Simulation summary

BeHgS2 (Pmn2_1, No. 31) was studied in HSE06, where its cell volume per atom equals 19.2 Å³ per atom.

In2Ga3P4As (Cm, No. 8) was studied in HSE06, where its cell volume per atom equals 22.9 Å³ per atom.

Within Stillinger-Weber (force field), CdHg2S3 (I-4m2, No. 119) is found to have a cell volume per atom of 25.0 Å³ per atom.

ScRh2Pt2In3 (Cm, No. 8) was studied in r²SCAN, where its cell volume per atom equals 16.9 Å³ per atom.

Cs3RbF8 (Immm) was studied in HSE06, where its cell volume per atom equals 21.3 Å³ per atom.

Within PET-OMat-S (machine-learned potential), BaIr (P6_3/mmc, No. 194) is found to have a cell volume per atom of 31.0 Å³ per atom.

Within GGA-PBEsol, Be2Zn5Hg3Te10 (Pm) is found to have a cell volume per atom of 28.6 Å³ per atom.

V3WCr (C2/m, No. 12) was studied in GGA-PBEsol, where its cell volume per atom equals 13.1 Å³ per atom.

Within EAM (force field), Ag4Au4Al (Cm) is found to have a cell volume per atom of 16.8 Å³ per atom.

BaTaSbO6 (P312, No. 149) was studied in GGA-PBEsol, where its cell volume per atom equals 15.7 Å³ per atom.

Within PET-MAD-S 1.6 (machine-learned potential), SrPb2TeSe2 (Imm2, No. 44) is found to have a cell volume per atom of 31.9 Å³ per atom.

Within MACE-MPA-0 (machine-learned potential), YNi2In (P6_3/mmc, No. 194) is found to have a cell volume per atom of 18.3 Å³ per atom.

When PbSe (Fm-3m) is measured, the volume is 28.67 Å³/atom (298 K, diffraction). Within MACE-MPA-0 (machine-learned potential), clausthalite (PbSe) is found to have a cell volume per atom of 30.2 Å³ per atom.

Ta2W2MoS10 (Cm) was studied in rVV10, where its cell volume per atom equals 19.0 Å³ per atom.

Pd5Zn6 (C2/m, No. 12) was studied in PET-OMat-S (machine-learned potential), where its cell volume per atom equals 15.3 Å³ per atom.

FeNbGe2 (P4/nmm, No. 129) was studied in GGA-PBEsol, where its cell volume per atom equals 14.9 Å³ per atom.

Within MACE-MPA-0 (machine-learned potential), clinopyroxene NaFeGe2O6 (remark: not the ground state) is found to have a cell volume per atom of 12.3 Å³ per atom.

Ga2AsSb (P2_1, No. 4) was studied in GGA-PBEsol, where its cell volume per atom equals 20.5 Å³ per atom.

Within r2SCAN+rVV10, MoCl3Br (Immm, No. 71) is found to have a cell volume per atom of 24.2 Å³ per atom.

Within Stillinger-Weber (force field), Cd4ZnSe2S2Te (C2, No. 5) is found to have a cell volume per atom of 26.6 Å³ per atom.

Within PET-OMat-S+D3(BJ) (machine-learned potential), Mg2WTeO8 (P2) is found to have a cell volume per atom of 11.2 Å³ per atom.

MgY3Ir2 (P4/mmm, No. 123) was studied in GGA-PBEsol, where its cell volume per atom equals 21.9 Å³ per atom.

FeNiRh4S8 (F-43m) was studied in optB88-vdW, where its cell volume per atom equals 16.6 Å³ per atom.

Pd2Pb (Pnma, No. 62) was studied in PET-MAD-S 1.6 (machine-learned potential), where its cell volume per atom equals 18.1 Å³ per atom.